Computed values

VReO6 (P21); HSE06; theoretical least direct gap 2.75 eV
Lu2U3O10 (C2/m); r2SCAN; volume 13 Å³ per atom
monoclinic Fe2Mo3O8 (Cm); r2SCAN+U; lesser of the donor's d share of the valence edge and the acceptor's d share of the conduction edge 63 %
triclinic ZnNi5O8 (P1); r2SCAN+U; largest atomic moment 1.69 μB; magnetisation 0.17 T; size of the spin polarisation at Fermi level 100 %; lead of parallel spins over the best other order -17 meV per magnetic atom
trirutile MnSb2O6; r2SCAN; largest atomic moment 4.08 μB; magnetisation 0.00 T; size of the spin polarisation at Fermi level 0.0 %; lead of parallel spins over the best other order -7 meV per magnetic atom [experiment: MnSb2O6 (trigonal chiral P321): ordered moment 4.6 μB (for Mn, 2.6 K, neutron powder diffraction); MnSb2O6 (trigonal chiral layered, P321): saturation moment per atom 0.5444 μB (powder, in a saturating field, 2.4 K, pulsed-field magnetisation)]
tetragonal Rb2KFeF5 (P4/nmm); r2SCAN+U; largest atomic moment 3.44 μB; magnetisation 0.00 T; lead of parallel spins over the best other order -29 meV per magnetic atom
tetragonal TlLaTiO4 (P4/nmm); HSE06; net moment 0.0 μB per atom
chalcopyrite LiInSe2; HSE06; theoretical least direct gap 2.58 eV; density 4.41 g/cm³; energy above competing phases -83 meV/atom [experiment: LiInSe2 (orthorhombic, Pna21): band gap 2.86 eV (direct), density 4.47 g/cm³]
K4Sc3Ti2S10 (C2/m); PBEsol (remark: the magnetic order is undecided); largest atomic moment 0.35 μB; magnetisation 0.03 T; size of the spin polarisation at Fermi level 90 %; lead of parallel spins over the best other order 0.0 meV per magnetic atom
cubic LaPtSb (F-43m); r2SCAN; volume 27 Å³ per atom
cubic K3TaTe4 (I-43m); PBE; volume 41 Å³ per atom
trigonal Rb4BiBr3 (P3121); r2SCAN+rVV10; volume 37 Å³ per atom
orthorhombic LiAuS (Fddd); TASK; theoretical excess of the least direct gap over the band gap in TASK 0.02 eV
C14 TaCo2 (P63/mmc); r2SCAN; volume 13 Å³ per atom [experiment: TaCo2 (Fd-3m): volume 12.59 Å³/atom (diffraction)]
trigonal Cs2TeO3 (P321); PBE; density 4.34 g/cm³; energy above competing phases -125 meV/atom; cohesive energy 3.68 eV/atom
Nb(BF4)F4 (Imm2); r2SCAN; energy of formation -3.2 eV per atom
triclinic PtTe2Cl6 (P-1); r2SCAN+D4; volume 29 Å³ per atom
tetragonal AcZn2Si2 (I4/mmm); r2SCAN+rVV10; bulk modulus 85 GPa
tetragonal In5PbBi4 (I-4); r2SCAN; theoretical band gap 0.0 eV
tetragonal K2Ti2Bi2O (I4/mmm); r2SCAN; largest atomic moment 0.61 μB; magnetisation 0.00 T; size of the spin polarisation at Fermi level 0.0 %; lead of parallel spins over the best other order -12 meV per magnetic atom
MnPtBe2 (Fm-3m), transition: Curie; PBE force theorem; Curie-Weiss temperature by the force theorem 543 K; magnon bandwidth by the force theorem 136 meV; spin-wave stiffness by the force theorem 345 meV Å²
Ta5As4 (I4/m); r2SCAN; bulk modulus 138 GPa
monoclinic SrLaCrTaO6 (P21); r2SCAN; volume 13 Å³ per atom
tetragonal LuCuAs2 (P4/nmm); r2SCAN; shear modulus 48 GPa; Young's modulus 125 GPa
cubic Rh2Sb (Fm-3m); r2SCAN; energy of formation -0.4 eV per atom
FeRuO4 (I41md); r2SCAN+U; energy above competing phases -15 meV/atom
rhombohedral Tl3SbS3 (R3m); r2SCAN+rVV10; energy above competing phases -8 meV/atom
ZrIrSi (Pnma), compare: elements; RPBE; volume in RPBE 16.45 Å³ per atom; formation energy in RPBE -1.105 eV per atom
monoclinic LiClO4 (P21/m); r2SCAN+rVV10; exfoliation energy 13.1 meV/Å²
cubic Rb2CaMgF6 (Fm-3m); PBE; net moment 0.0 μB per atom
KGdAg4 (F-43m); r2SCAN; density 7.70 g/cm³; energy above competing phases 181 meV/atom; cohesive energy 2.68 eV/atom; states at Fermi level 0.65 per eV per atom
tetragonal KRh4Zn2P2 (P4/mmm); r2SCAN; density 6.96 g/cm³; energy above competing phases 45 meV/atom; cohesive energy 4.22 eV/atom; states at Fermi level 0.34 per eV per atom